Computed values

1. Al3 Nb1 O7 [#62]: HSE06 hybrid DFT (remark: doubtful: the cell is unstable against strain in DFT) shear modulus (Hill average) 22.50 GPa, Young's modulus (Hill average) 60.13 GPa, Poisson's ratio (Hill average) 0.336, longitudinal speed of sound in a polycrystal 5.207 km/s, transverse speed of sound in a polycrystal 2.586 km/s, elastic Debye temperature 369.1 K
2. C4H5F2NO2 [#14], pressure: 3 GPa: r2SCAN meta-GGA electron effective mass 3.76 electron masses
3. Cr3 Mn2 Ru1 V2 [#47]: MACE-MPA-0 (machine-learned potential) formation energy -0.04 eV per atom
4. As1 Ga1 P2 Sb2 [#44], with the lattice vectors of In2GaP2As: WC density of states within about 0.2 eV of the Fermi level 0.471 states/eV per atom
5. Cd1 Ge1 S2 [#123]: HSE06 hybrid DFT density of states within about 0.2 eV of the Fermi level 0.026 states/eV per atom
6. cubic CaTiO3 [Pm-3m]: HSE06 hybrid DFT calculated band gap 3.40 eV; vs experiment: CaTiO3 (orthorhombic perovskite, Pnma): band gap 3.5 eV
7. Au2 Mg1 Mn1 [#225]: r2SCAN meta-GGA density of states within about 0.2 eV of the Fermi level 0.354 states/eV per atom, mean Fermi velocity 10.32 10⁵ m/s, spin polarisation near the Fermi level -26.75 %, largest spin moment on one atom 4.194 μB
8. Ca2YSe3 [P-3m1]: r2SCAN+D3(BJ)-ATM volume 24.8 Å³ per atom
9. Al6 As8 Ga1 Sc1 [#156]: r2SCAN meta-GGA volume 23.5 Å³ per atom
10. Ba2PbMnO6 [P-3m1], spins up-up-down: optPBE-vdW largest spin moment on one atom 2.716 μB
11. C2 Hg1 N2 Se2 [#64]: HSE06+D3(BJ) calculated band gap 0.00 eV
12. Rh1 Ru1 [#51]: r2SCAN meta-GGA density of states within about 0.2 eV of the Fermi level 1.098 states/eV per atom, mean Fermi velocity 4.133 10⁵ m/s
13. Al2B3N3P2 [I-4m2]: PET-OMat-S (machine-learned potential) lowest optical phonon at the zone centre (negative if imaginary) 114.5 cm⁻¹
14. Cu1 Hf1 Pd1 [#107], -0.5% (110) biaxial strain: HSE06 hybrid DFT volume 16.0 Å³ per atom
15. Hf2 O8 Ti1 V1 [#25], pressure: 4.5 GPa: DFT (PBEsol) volume 12.0 Å³ per atom
16. Cd1 F6 Ni1 [#148], +2% uniaxial strain parallel to [0001]: r2SCAN meta-GGA volume 12.2 Å³ per atom
17. TlPbBr3 [R-3c]: HSE06 hybrid DFT volume 39.0 Å³ per atom
18. TiNb2Si2 [P4/mbm]: PET-OMat-S (machine-learned potential) shear modulus (Hill average) 111.4 GPa, Young's modulus (Hill average) 275.4 GPa, elastic constant C11 314.3 GPa, elastic constant C12 95.33 GPa, elastic constant C13 113.0 GPa, elastic constant C33 293.8 GPa
19. Co3 Mn1 [#194]: DFT (PBEsol) (remark: doubtful: it relaxed to a cell whose proportions differ from the given one's by over 8%) magnetic moment 0.02 μB per atom; vs experiment: Co0.75Mn0.25 (alloy, Fm-3m): saturation moment per atom 0.5 μB (magnetisation)
20. Au3 Co1 In4 [#164]: HSE12s+SOC (remark: doubtful: the run may have ended in a false, metastable or unconverged electronic or spin state) density of states within about 0.2 eV of the Fermi level 0.381 states/eV per atom
21. Al1 In5 N7 Y1 [#160]: HSE06 hybrid DFT calculated smallest direct gap 1.718 eV
22. Ag4 Te4 Zr1 [#121]: vdW-DF-C09 (remark: doubtful: it includes the strain energy of another functional's geometry) formation energy -0.16 eV per atom
23. Cu2 Ge1 Sb2 Sr1 [#164], -1% (0001) biaxial strain: HSE06 hybrid DFT energy relative to the unstrained cell 1.739 meV/atom, mean in-plane stress, positive in tension -1.215 GPa
24. Ni2 Se3 [#148]: DFT (PBEsol) density 7.099 g/cm³, mean distance to the nearest neighbour 2.381 Å, lattice constant a 6.196 Å, lattice constant c 14.96 Å, mean distance from the Ni site to its 6 nearest neighbours 2.410 Å